NiAs-type TiSb: theory against experiment

### Lattice constant c
| source | value | notes |
|---|---|---|
| lab | 6.29 Å | B8 |
| lab | 6.284 Å | diffraction |
| lab | 6.306 Å | NiAs type |
| DFT (PBEsol) | 6.21 Å | calculated |
| DFT (r2SCAN) | 6.166 Å | calculated |
| DFT (PBE) | 6.222 Å | calculated |

### Formation energy
| source | value | notes |
|---|---|---|
| lab | -127 kJ/mol, or -0.656 eV per atom | formation enthalpy, give or take 0.025, at 298 K, by direct synthesis calorimetry |
| DFT (r2SCAN) | -0.568 eV/atom | calculated |
| DFT (LDA) | -0.523 eV/atom | calculated |
| DFT (PBE) | -0.469 eV/atom | calculated |
| rev-vdW-DF2 | -0.477 eV/atom | calculated |
| rSCAN | -0.575 eV/atom | calculated |
| r2SCAN+rVV10 | -0.58 eV/atom | calculated |
| DFT (PBEsol) | -0.506 eV/atom | calculated |

### Lattice constant a
| source | value | notes |
|---|---|---|
| lab | 4.115 Å | B8_1 |
| lab | 4.07 Å | NiAs type, X-ray diffraction |
| DFT (PBE) | 4.051 Å | calculated |
| DFT (r2SCAN) | 4.062 Å | calculated |
| DFT (PBEsol) | 3.981 Å | calculated |

### Volume
| source | value | notes |
|---|---|---|
| lab | 22.91 Å³/atom | diffraction |
| rev-vdW-DF2 | 21.83 Å³/atom | calculated |
| BEEF-vdW | 22.33 Å³/atom | calculated |
| r2SCAN+rVV10 | 21.81 Å³/atom | calculated |
| DFT (r2SCAN) | 22.05 Å³/atom | calculated |
| PET-OMat-S (machine-learned potential) | 22.33 Å³/atom | calculated |
| rSCAN | 21.9 Å³/atom | calculated |
| DFT (PBEsol) | 21.31 Å³/atom | calculated |
| DFT (PBE) | 22.2 Å³/atom | calculated |
| SevenNet-l3i5 (machine-learned potential) | 22.2 Å³/atom | calculated |
| r2SCAN+SOC | 22.03 Å³/atom | calculated |
| DFT (LDA) | 20.83 Å³/atom | calculated |
| revTPSS | 21.8 Å³/atom | calculated |
| hybrid DFT (HSE06) | 21.6 Å³/atom | calculated |